Q: What does PET-MAD-S 1.6+D3(BJ) (machine-learned potential) give for GeSSe (space group P3m1)?
A: The mean atomic volume is 21.1 A^3/atom.

Q: What does DFT-PBE give for yttrium niobate(001) surface (space group No. 13) (7.9 Å film)?
A: The ionization potential is 7.30 eV.

Task: estimate the PET-MAD-S 1.6 (machine-learned potential) result for In₅Au₄Ag (space group No. 6).
Answer: VRH shear modulus G 11.60 GPa, Young's modulus (Voigt–Reuss–Hill average) 32.59 GPa, maximum zone-centre vibrational frequency of the computational cell 165.2 cm⁻¹, ν_VRH 0.404, longitudinal acoustic velocity (polycrystalline average) 2.555 km s⁻¹ and polycrystalline transverse sound velocity 1.024 km s⁻¹

Task: estimate the PBE+D3(BJ) result for AlInPAs(11-20) surface (space group No. 156) (4.1 Å film) (remark: doubtful: it includes the strain energy of another functional's geometry).
Answer: surface energy 0.71 J m⁻²

Q: What does r2SCAN+rVV10 give for a 2D form of 3R-niobium disulfide (2 layers)?
A: The average DOS within approximately ±0.2 eV of the Fermi level is 0.909 states/eV per atom.

Task: estimate the DFT-HSE06 result for Sn₂Si₅Ge₇ (space group No. 44).
Answer: calculated max. energy gap near EF 0.511 eV and calculated HOMO-LUMO gap 0.511 eV

Task: estimate the revPBE result for Hf substituting for Ta in TaCuS2 (space group P63mc) (1 in 8).
Answer: average DOS within approximately ±0.4 eV of the Fermi level 0.095 states/eV per atom

As measured, Au (Fm-3m) has a volume of 16.96 Å³/atom (diffraction).
Task: estimate the DFT-PBEsol result for gold (space group No. 225).
Answer: mean atomic volume 17.0 A^3/atom

Q: What does DFT (LDA) give for tricobalt tetraselenide(001) surface (space group No. 12) (15.8 Å film)?
A: The calculated band gap is 0.00 eV.

Task: estimate the DFT-PBE result for a neutral Si vacancy (site 2 of 5) in TaSi5C6 (space group P3m1) (48-atom cell).
Answer: avg. 1NN radial relaxation around the defect (+ outward, − inward) 0.215 Å and maximum atomic displacement in the host lattice 0.232 Å

Task: estimate the DFT-PBE result for Ga₃SbS₄(100) surface (space group No. 139) (8.2 Å film).
Answer: work function 4.25 eV

Q: What does DFT-PBE give for In₂SrP₂(11-20) surface (space group No. 194) (4.1 Å film)?
A: The surface energy is 0.55 J m⁻².

Task: estimate the DFT-PBEsol result for a neutral C vacancy (V_C) in Ge₃Si₂C (space group No. 44) (30-atom cell, from the pure elements).
Answer: E_f -0.74 eV

Q: What does DFT-PBE give for CrSi2-type tantalum digermanide(0001) surface (17.9 Å film)?
A: The average DOS within approximately ±0.2 eV of the Fermi level is 0.573 states/eV per atom.

Task: estimate the DFT-PBEsol result for a neutral C vacancy (V_C) in Hf₂CO (space group No. 166) (28-atom cell).
Answer: avg. 1NN radial relaxation around the defect (+ outward, − inward) 0.000 Å and maximum atomic displacement in the host lattice 0.126 Å

Q: What does DFT-PBE give for a 2D form of Fe₂SeS (remark: doubtful)?
A: The work function is 4.60 eV.

Task: estimate the AM05 result for AgNaGeS₃ (space group No. 4) (remark: doubtful: it includes the strain energy of another functional's geometry).
Answer: enthalpy of mixing ΔH_mix from the Cmc21 end members Ag₂GeS₃ and Na₂GeS₃ 2.327 meV atom⁻¹

Task: estimate the DFT-r2SCAN result for GST (space group No. 8).
Answer: mean atomic volume 31.8 A^3/atom

Task: estimate the DFT-PBEsol result for a neutral Hf antisite on the Cu site (Hf_Cu) in MoSi2-type CuHf₂ (27-atom cell, Hf-rich).
Answer: E_f 1.90 eV

Q: What does DFT-PBE give for Nb₂SC(010) surface (space group No. 44) (7.9 Å film)?
A: The mean distance to the closest neighbouring atom is 2.262 Å, the slab thickness between the outermost nuclei is 6.503 Å and the smallest interatomic separation is 2.099 Å.

Q: What does DFT-PBE give for normal spinel Mg2SnO4 (space group Fd-3m)?
A: The formation energy per atom is -2.30 eV per atom.

Q: What does DFT (LDA) give for MnBi2Se2Te2 (space group R-3m)?
A: The max. atomic spin moment ms is 4.174 μ_B, the hole conductivity effective mass (directional harmonic mean) is 0.213 m0, the VRH shear modulus G is 26.53 GPa, the Young's modulus (Voigt–Reuss–Hill average) is 67.16 GPa, the C11 is 90.33 GPa and the C12 is 32.36 GPa.

Task: estimate the DFT-HSE06 result for In₃As₂Sb(100) surface (space group No. 119) (4.4 Å film).
Answer: ionization potential 5.22 eV

Task: estimate the DFT-PBEsol result for Hf substituting for Ti in B11 TiAg (space group P4/nmm) (6.25% Hf).
Answer: average DOS within approximately ±0.4 eV of the Fermi level 0.556 states/eV per atom